Calculated properties

NbRuAl2 (I-4m2), (100) surface, 7.9 Å film by DFT-PBE (remark: doubtful: it includes the strain energy of another functional's geometry) => surface formation energy 1.81 J/m2
Co1 Cu3 (Cmcm), (001) surface, slab thickness = 5.3 Å by DFT-PBEsol => mean distance to the closest neighbouring atom 2.409 Å, slab thickness d between the centres of the outermost atoms 3.517 Å, shortest interatomic distance 2.255 Å
CuTe2Cl (P21/c), sheet, 1 layer by PBE+D3(BJ) => E_vac − E_VBM 5.00 eV
Al3BN4, sheet by r2SCAN+D4 => E_vac − E_VBM 5.57 eV
AlN, (10-10) film, about 14 Å thick by PBE0@PBE => E_vac − E_VBM 6.96 eV
Hf1 S1 Se1 (P-3m1), Sn_Hf center (next to 6 Se), substituted fraction x = 1/12 by MACE-MPA-0+D3(BJ) (machine-learned potential) => substitution energy E_sub 3.56 eV
Ge1 N8 Si5 (Pm), neutral Ge_i center, 28-atom supercell, elemental reference states by MACE-MPA-0 (machine-learned potential) => E_f 4.06 eV
Al2PAs (P3m1), (11-20) surface, 7.9 Å film by DFT-PBE => electron affinity χ 3.83 eV
C5 Pb1 Si4 (I-4), neutral Vac_Si center, 30-atom supercell, elemental reference states by PET-OMat-S+D3(BJ) (machine-learned potential) => E_f 7.82 eV
Ga8 S1 Se7 (P3m1), As_Se center (site 4 of 7), 14.3% As-doped by DFT (LDA) => calculated gap between the highest occupied and lowest unoccupied levels 0.000 eV
alpha-MoSi2 (I4/mmm) by DFT (LDA) => volume per atom 13.1 A^3/atom; vs lab value: volume 13.42 Å³/atom (diffraction)
Al6 Nb1 Ti1 (C2/m), neutral Vac_Al center (next to 8 Al, 1 Nb and 3 Ti), 24-atom supercell, elemental reference states by DFT-PBE (remark: doubtful: it includes the strain energy of another functional's geometry) => E_f 2.66 eV